Calculated properties

## CuSeO4 (C2/c)
DSH results
calculated maximum gap around the Fermi energy: 6.463 eV
calculated energy gap between occupied and unoccupied states: 6.463 eV
maximum local spin moment: 0.883 μ_B
lab value: CuSeO4 (Pnma): ordered moment 0.9 μB (for Cu, give or take 0.1, at 7.2 K, by neutron diffraction, on a powder)

## V2CdCl6 (C2/m), chromium on the vanadium site, 1/6 substitution
HSE06 results
remark: not the ground state; doubtful
calculated maximum gap around the Fermi energy: 2.732 eV

## CdHgZn2S4 (Pm), neutral S vacancy (next to 1 Cd, 2 Hg and 1 Zn), 32-atom cell
sX-LDA results
calculated maximum gap around the Fermi energy: 2.197 eV
calculated energy gap between occupied and unoccupied states: 2.197 eV

## Mg2Hg4Se3Te3 (P1), neutral mercury vacancy (site 3 of 4), supercell size: 36 atoms
HSE06 results
calculated maximum gap around the Fermi energy: 0.673 eV
calculated energy gap between occupied and unoccupied states: 0.000 eV

## TiSn4S5Se5, two-dimensional crystal
r2SCAN results
calculated maximum gap around the Fermi energy: 0.537 eV
calculated energy gap between occupied and unoccupied states: 0.537 eV

## Ca2CoCuN2 (Pmmm), neutral nitrogen vacancy (next to 2 Co), supercell size: 24 atoms
HSE06 results
calculated maximum gap around the Fermi energy: 1.166 eV
calculated energy gap between occupied and unoccupied states: 0.000 eV

## PbGe2F6 (C2/m)
HSE06 results
calculated maximum gap around the Fermi energy: 4.314 eV
calculated energy gap between occupied and unoccupied states: 4.314 eV

## Gd2Si2O7 (C2/m), neutral O vacancy (site 3 of 3), 33-atom cell
PBEsol results
calculated maximum gap around the Fermi energy: 1.557 eV
calculated energy gap between occupied and unoccupied states: 1.557 eV

## braggite PdPt3S4, arsenic on the sulfur site, 1/16 substitution
PBEsol results
calculated maximum gap around the Fermi energy: 0.374 eV
calculated energy gap between occupied and unoccupied states: 0.000 eV

## Mo2Se3Te (P3m1)
HSE06 results
calculated maximum gap around the Fermi energy: 1.145 eV
calculated energy gap between occupied and unoccupied states: 1.145 eV
lab value: Mo2Se3Te (alloy, P63/mmc): optical gap 1.42 eV (1 layer, photoluminescence peak)

## MgZn2SSe2 (Cm), I substituting for Se (site 3 of 4), 1 in 8
HSE06 results
calculated maximum gap around the Fermi energy: 2.709 eV
calculated energy gap between occupied and unoccupied states: 0.000 eV

## SrCa2N2 (P-3m1), arsenic on the nitrogen site, 1/12 substitution
evGW0@PBEsol results
calculated maximum gap around the Fermi energy: 2.299 eV
calculated energy gap between occupied and unoccupied states: 2.299 eV

## Cs2Li2HfSe4 (C222), neutral O interstitial, 36-atom cell
DD-RSH-CAM results
calculated maximum gap around the Fermi energy: 4.667 eV
calculated energy gap between occupied and unoccupied states: 4.667 eV

## Rb4HfTe4 (I-42m), sulfur on the tellurium site, 1/16 substitution
DSH results
calculated maximum gap around the Fermi energy: 4.220 eV
calculated energy gap between occupied and unoccupied states: 4.220 eV

## LaAuS2 (Pbcm), P substituting for S (5-fold site), 1 in 16
HSE06 results
calculated maximum gap around the Fermi energy: 0.825 eV
calculated energy gap between occupied and unoccupied states: 0.524 eV
total spin moment per cell: 1 μ_B
maximum local spin moment: 0.269 μ_B

## Ga4Al2PAs5 (P1), neutral interstitial phosphorus, supercell size: 24 atoms
HSE06 results
calculated maximum gap around the Fermi energy: 0.719 eV
calculated energy gap between occupied and unoccupied states: 0.000 eV

## SrBi2Al2O7 (R32)
HSE06 results
calculated maximum gap around the Fermi energy: 4.678 eV
calculated energy gap between occupied and unoccupied states: 4.678 eV

## Ba2ZrTiO6 (P4mm)
PBEsol results
remark: doubtful: it relaxed to a cell whose proportions differ from the given one's by over 8%
calculated maximum gap around the Fermi energy: 2.415 eV
calculated energy gap between occupied and unoccupied states: 2.415 eV
lab value: Ba2ZrTiO6 (alloy, Pm-3m): band gap 3.3 eV (diffuse reflectance)

## GaAl6As6Sb (R3m)
Hartree-Fock results
calculated maximum gap around the Fermi energy: 6.345 eV
calculated energy gap between occupied and unoccupied states: 6.345 eV

## NaRhS2 (R-3m)
LMBJ results
calculated maximum gap around the Fermi energy: 1.882 eV
calculated energy gap between occupied and unoccupied states: 1.882 eV

## HfTiSnS6 (Cm), neutral fluorine interstitial, supercell size: 27 atoms
r2SCAN+D3(BJ) results
calculated maximum gap around the Fermi energy: 0.692 eV
calculated energy gap between occupied and unoccupied states: 0.000 eV

## K2Pb2AsSb (P3m1), Bi substituting for Sb, 1 in 4
HSE06 results
calculated maximum gap around the Fermi energy: 0.568 eV
calculated energy gap between occupied and unoccupied states: 0.568 eV

## Na2AgSbCl6 (R3), neutral oxygen interstitial, supercell size: 40 atoms
r2SCAN+D4 results
calculated maximum gap around the Fermi energy: 2.324 eV
calculated energy gap between occupied and unoccupied states: 2.324 eV

## delafossite AgInO2
r2SCAN+D4 results
calculated maximum gap around the Fermi energy: 0.748 eV
calculated energy gap between occupied and unoccupied states: 0.748 eV
lab value: band gap 2.05 eV (3-layer polytype, powder, diffuse reflectance)

## CaWO4 (C2/c), molybdenum on the tungsten site, 1/4 substitution
r2SCANh results
calculated maximum gap around the Fermi energy: 4.883 eV
calculated energy gap between occupied and unoccupied states: 4.883 eV

## Ga3AlP3As (Pm), Sn substituting for Al, 1 in 4
r2SCAN+rVV10+SOC results
calculated maximum gap around the Fermi energy: 1.404 eV
calculated energy gap between occupied and unoccupied states: 0.000 eV

## In2SiO5 (P-1), neutral oxygen vacancy (site 9 of 10), supercell size: 32 atoms
r2SCAN results
calculated maximum gap around the Fermi energy: 2.562 eV
calculated energy gap between occupied and unoccupied states: 2.562 eV

## Rb2MnCl4 (I4/mmm), oxygen on the chlorine site (next to 1 Mn), 1/16 substitution
RS-DDH results
calculated maximum gap around the Fermi energy: 4.528 eV
calculated energy gap between occupied and unoccupied states: 4.528 eV
total spin moment per cell: 1 μ_B
maximum local spin moment: 4.603 μ_B

## SiSSe (Cmmm), antimony on the silicon site, 1/8 substitution
optPBE-vdW results
calculated maximum gap around the Fermi energy: 1.008 eV
calculated energy gap between occupied and unoccupied states: 0.000 eV

## pyrochlore-type In2Si2O7, cadmium on the silicon site, 1/8 substitution
PBEsol results
calculated maximum gap around the Fermi energy: 1.479 eV
calculated energy gap between occupied and unoccupied states: 0.138 eV

## Cr4CoGaS8 (F-43m), bismuth on the sulfur site (next to 1 Co and 3 Cr), 1/32 substitution
HSE06 results
remark: doubtful
calculated maximum gap around the Fermi energy: 0.713 eV
calculated energy gap between occupied and unoccupied states: 0.713 eV

## MgLaCuP2 (P3m1)
revPBE0 results
calculated maximum gap around the Fermi energy: 1.748 eV
calculated energy gap between occupied and unoccupied states: 1.748 eV